Calculated properties

Formula & Symmetry & System & lab value & Theory & Remark & Result \\
\hline
Al$_{3}$AsSb$_{2}$ & Imm2 & on the lattice of Ga3AsSb2 & - & PET-OMAD-S (machine-learned potential) & without LO-TO splitting & top optical phonon 346 cm⁻¹ \\
Cu$_{2}$CsCl$_{3}$ & Cmcm & - & volume 26.32 Å³/atom (diffraction) & SevenNet-0+D3(BJ) (machine-learned potential) & doubtful: it relaxed to a cell whose proportions differ from the given one's by over 8% & volume 24.8 Å³ per atom \\